Simulation summary

ZnCu2GeTeSe3 (space group Cm)
functional: DFT-PBEsol
bulk modulus B_0: 65 GPa

Nb2P3 (space group P-6m2)
functional: MACE-MPA-0 (machine-learned potential)
bulk modulus B_0: 159 GPa

Nb4B2SnSb (space group P-6m2)
functional: SevenNet-l3i5 (machine-learned potential)
bulk modulus B_0: 145 GPa

Ag2HgSiS3Se (space group Cm)
functional: SevenNet-0 (machine-learned potential)
bulk modulus B_0: 47 GPa

Sn2Si3C4Ge (space group P3m1)
functional: PET-MAD-S 1.6 (machine-learned potential)
bulk modulus B_0: 142 GPa

Sr2SH2 (space group I4/mmm)
functional: N12
bulk modulus B_0: 46 GPa

KGeSb (space group P63mc)
functional: DFT-PBEsol
bulk modulus B_0: 28 GPa

RuAuSn4 (space group P4/mmm)
functional: PET-OMat-S (machine-learned potential)
bulk modulus B_0: 71 GPa

Sc2GaAlN4 (space group P3m1)
functional: SevenNet-l3i5 (machine-learned potential)
bulk modulus B_0: 160 GPa

magnesium hexafluorostannate (space group Fm-3m)
functional: PET-MAD-S 1.6 (machine-learned potential)
bulk modulus B_0: 81 GPa

In3Ga2AlAs6 (space group P-4m2)
functional: DFT-PBEsol
bulk modulus B_0: 61 GPa

AgZn2AlSe4 (space group I-42m)
functional: DFT-PBEsol
bulk modulus B_0: 64 GPa

LiGaS2 (space group P-4m2)
functional: DFT-PBEsol
bulk modulus B_0: 51 GPa

Pb4MgSe5 (space group R-3m)
functional: PET-OMAD-S (machine-learned potential)
bulk modulus B_0: 51 GPa

Ga5N2P3 (space group R3m)
functional: DFT-PBEsol
bulk modulus B_0: 104 GPa

BaPt2Au4 (space group I4/mmm)
functional: DFT-HSE06
bulk modulus B_0: 119 GPa

HfZrNb2Ge2 (space group I4mm)
functional: PET-MAD-S 1.6 (machine-learned potential)
bulk modulus B_0: 133 GPa

WTiSi2C4 (space group P3m1)
functional: MACE-MPA-0 (machine-learned potential)
remark: doubtful: the cell is unstable against strain in DFT
bulk modulus B_0: 173 GPa

RbBaSrTlI6 (space group R3)
functional: DFT-PBEsol
bulk modulus B_0: 14 GPa

MgY2ScN (space group P4/mmm)
functional: PET-OMAD-S (machine-learned potential)
bulk modulus B_0: 81 GPa

α-cristobalite-like CO2 (space group P41212)
functional: DFT-PBEsol
bulk modulus B_0: 132 GPa
experiment: CO2 (Pa-3): bulk modulus = 8 GPa (from measured speeds of sound)

TiPtSi (space group F-43m)
functional: DFT-r2SCAN
bulk modulus B_0: 180 GPa

Zr3NbPd8 (space group C2/m)
functional: PET-MAD-S 1.6 (machine-learned potential)
bulk modulus B_0: 151 GPa

Nb2VAlN2 (space group Imm2)
functional: PET-OMat-S (machine-learned potential)
bulk modulus B_0: 197 GPa

VTa2Mo (space group P4/mmm)
functional: DFT-PBEsol
bulk modulus B_0: 220 GPa

Cd5SnS5Te (space group P3m1)
functional: MACE-MPA-0 (machine-learned potential)
bulk modulus B_0: 64 GPa

SrYGa2 (space group Amm2)
functional: DFT-PBEsol
bulk modulus B_0: 44 GPa

YCd2BiO6 (space group R3)
functional: DFT-PBEsol
bulk modulus B_0: 140 GPa

HgZn2S3 (space group R3m)
functional: PET-OMat-S+D3(BJ) (machine-learned potential)
bulk modulus B_0: 68 GPa

CaSWO6 (space group P3)
functional: DFT-HSE06
bulk modulus B_0: 54 GPa

HfZrN (space group Pmn21)
functional: MACE-MPA-0 (machine-learned potential)
bulk modulus B_0: 176 GPa

cubic aluminum nitride (space group F-43m)
functional: AFQMC
bulk modulus B_0: 202 GPa
experiment: AlN (wurtzite, P63mc): bulk modulus = 210 GPa (300 K)